First-principles data

Pt2Ga3 [P-3m1] by DFT-PBEsol → volume 16.3 Å³/atom; vs lab value: volume = 15.95 Å³/atom (diffraction)
CaIrSn [Pnma] by r2SCAN+rVV10 → volume 21.5 Å³/atom
Mn3FeS6 [P1] by r2SCAN+rVV10 → volume 19.4 Å³/atom
Tm2Mn2Co15 [R-3m] by DFT-r2SCAN → volume 12.7 Å³/atom
ZrTi2N [Cmcm], NSP calculation by DFT-r2SCAN → volume 15.0 Å³/atom
HgPt2S3 [P-3m1] by r2SCAN+rVV10 → volume 18.9 Å³/atom
BaLaAlO4 [P212121] by DFT-r2SCAN → volume 14.9 Å³/atom
V3Si2O8 [P21/c] by DFT-HSE06 → volume 10.9 Å³/atom
LiTaO2 [P63/mmc] by SCAN → volume 9.4 Å³/atom
Zr4InC3 [P63/mmc] by DFT-r2SCAN → volume 15.8 Å³/atom
CuHg2GaS4 [I-4] by DFT-HSE06 → volume 22.1 Å³/atom
Pd6PtIn [C2/m] by DFT-r2SCAN → volume 15.4 Å³/atom
Ga2SnTe [I-42d] by DFT-r2SCAN → volume 30.0 Å³/atom
Ag2CdGeS4 [Pmn21] by r2SCAN+rVV10 → volume 22.6 Å³/atom
NbTe4 [P4/ncc] by r2SCAN+rVV10 → volume 29.7 Å³/atom; vs lab value: NbTe4 (P4/mcc): volume = 27.67 Å³/atom (diffraction)
ZrTiMo [Imma] by DFT-r2SCAN → volume 18.5 Å³/atom